fluorite cadmium fluoride (space group Fm-3m), +1.5% biaxial strain parallel to (001)
functional: GW (G0W0@PBE)
calculated band gap: 5.34 eV
experiment: unstrained CdF2 (Fm-3m): band gap 8.0 eV (approximate value)

marcasite iron disulfide, uniaxial [001] strain of +3%
functional: DFT (LDA)
average volume per atom: 13.1 Å³/atom
experiment: unstrained FeS2 (Pnnm): volume 13.61 Å³/atom (diffraction)

MgAl2O4 spinel (space group Fd-3m), -3% uniaxial strain along [001]
functional: DFT-PBEsol
remark: without LO-TO splitting
highest optical phonon frequency at Γ: 752 1/cm
experiment: unstrained MgAl2O4 (cubic spinel, Fd-3m): highest zone-centre phonon 768 cm⁻¹ (single crystal, confocal Raman)

Mg3 O4 Zn1 (space group Pm-3m), -2% biaxial strain parallel to (001)
functional: rigid-ion Morse (force field)
average volume per atom: 9.2 Å³/atom

Al1 Na1 Si1 (space group P4/nmm)
functional: LDA+SOC
calculated band gap: 0.00 eV
experiment: band gap 0 eV (a metal, no gap)

Ge1 Si2 Sn1 (space group P-4m2), -1% biaxial strain parallel to (001)
functional: DFT (r2SCAN)
a-axis length: 4.041 angstrom
lattice constant c: 5.844 angstrom
density: 4.307 g/cm3
mean nearest-neighbour distance: 2.463 angstrom
smallest first-neighbour distance of silicon: 2.431 angstrom
longest Si–neighbour distance in the first coordination sphere: 2.559 angstrom

B3N2As (space group I-4m2), -1.6% biaxial strain in the (001) plane
functional: PET-MAD-S 1.6 (machine-learned potential)
average volume per atom: 7.9 Å³/atom

antifluorite potassium sulfide
functional: GW (G0W0@PBE)
calculated band gap: 4.22 eV

rocksalt strontium sulfide (space group Fm-3m), at p = 8 GPa
functional: DFT-PBE
calculated band gap: 2.27 eV
experiment: SrS (Fm-3m) at ambient pressure: band gap 4.1 eV

TaN (tantalum nitride) (space group P6_3/mmc)
functional: vdW-DF
calculated band gap: 0.00 eV
experiment: TaN (ε, hexagonal, P-62m): band gap 0 eV (a metal, no gap)

γ-molybdenum monocarbide (space group P-6m2), at p = 2.5 GPa
functional: DFT-PBEsol
incompressibility: 383 GPa

Al1 In1 Sb2 (space group P-4m2)
functional: DFT-PBEsol
remark: without LO-TO splitting
highest optical phonon frequency at Γ: 308 1/cm